formula & symmetry & system & method & remark & result & observed \\
\hline
tetragonal K4HF3 & P4/mmm, tetragonal & - & PBE+D3(BJ) & doubtful: it includes the strain energy of another functional's geometry & formation energy -2.2 eV/atom & - \\
trigonal Ga2AlP3 & P3m1, trigonal & (0001)-plane biaxial strain: +2% & PBEsol & - & lowest optical phonon at the zone centre (negative if imaginary) 73.52 cm⁻¹ & - \\
GaSb & I-4m2 & at 1 GPa & optB88-vdW & - & volume 25 Å³/atom & - \\
orthorhombic PbMg3S2Se2 & Cmmm, orthorhombic & - & AM05 & - & lowest optical phonon at the zone centre (negative if imaginary) 68.01 cm⁻¹ & - \\
monoclinic CoCu3Al8 & C2, monoclinic & - & LDA & - & density of states within about 0.4 eV of the Fermi level 0.398 states/eV per atom & - \\
tetragonal PbSn & I-4m2, tetragonal & - & PBE+SOC & - & calculated band gap 0.0 eV & - \\
trigonal Ti3Nb3C4Si2 & P3m1, trigonal & - & PBEsol & - & volume 12 Å³/atom & - \\
PtCu2Al3 & P4/mmm & - & revPBE & doubtful: it includes the strain energy of another functional's geometry & formation energy -0.4 eV/atom & - \\
rhombohedral InBPSb & R3m, rhombohedral & external pressure of 3 GPa & HSE06@PBE & - & calculated smallest direct gap 1.446 eV & - \\
cubic Sr2CuWO6 & Fm-3m, cubic & - & PBEsol & - & volume 12 Å³/atom & Sr2CuWO6 (I4/m): volume = 12.32 Å³/atom (diffraction) \\
trigonal Ge7C & P3m1, trigonal & - & GFN1-xTB (tight binding) & - & lowest optical phonon at the zone centre (negative if imaginary) 23.52 cm⁻¹ & - \\
W & Im-3m & - & LAK & - & volume 16 Å³/atom & volume = 15.85 Å³/atom (diffraction) \\
tetragonal Li4SrSe2I2 & P4/mmm, tetragonal & under uniaxial strain of +2% in the [110] direction & PBE & - & calculated band gap 2.1 eV & - \\
cubic Pd2AgLi & Fm-3m, cubic & same cell size and shape as Pd2AgCu & PBEsol & without LO-TO splitting & highest zone-center phonon frequency 347 cm-1 & - \\
γ′-Co4N & - & - & r²SCAN & - & density of states within about 0.2 eV of the Fermi level 0.991 states/eV per atom; spin polarisation near the Fermi level -79.83 %; largest spin moment on one atom 2.074 μB & Co4N (Pm-3m): ordered moment = 1.75 μB (film, for Co, 17 K, polarised neutron reflectivity at 0.5 T) \\
β-Si3N4 & P63/m & - & PBEsol & without LO-TO splitting & highest zone-center phonon frequency 1040 cm-1 & highest zone-centre phonon = 1047 cm⁻¹ (Raman) \\
TiHfMoSi6 & P2 & - & WC & - & volume 14 Å³/atom & - \\
tetragonal PbFeCr4O8 & I-4m2, tetragonal & - & PBE+U & - & formation energy -2.1 eV/atom & - \\
Ni3Sn4 & C2/m & at 3 GPa & PBE & - & density of states within about 0.2 eV of the Fermi level 0.419 states/eV per atom & - \\
orthorhombic Bi2RuFeO6 & Pmm2, orthorhombic & - & MS2 & doubtful: it includes the strain energy of another functional's geometry & formation energy -1.1 eV/atom & - \\
rhombohedral InGaPAs & R3m, rhombohedral & - & PBEsol & - & formation energy -0.2 eV/atom & - \\
tetragonal BaPbTi2O6 & P4mm, tetragonal & - & PW91 & doubtful: it includes the strain energy of another functional's geometry & formation energy -2.7 eV/atom & - \\
GdScO3 & Pnma & +0.8% uniaxial strain along [010] & PBEsol & - & lattice constant a 5.714 Å; lattice constant b 7.972 Å; lattice constant c 5.441 Å; density 6.705 g/cm³; mean distance to the nearest neighbour 2.121 Å; shortest distance from Gd to its first shell of neighbours 2.250 Å & GdScO3 (orthorhombic perovskite, Pnma): a = 5.481, c = 7.929 Å (Pbnm setting, on the paper's own axes); unstrained GdScO3 (perovskite, Pnma): density = 6.638 g/cm³ (from unit-cell volume) \\
trigonal Cd2ZnS3 & P3m1, trigonal & - & r²SCAN & - & calculated band gap 1.6 eV & - \\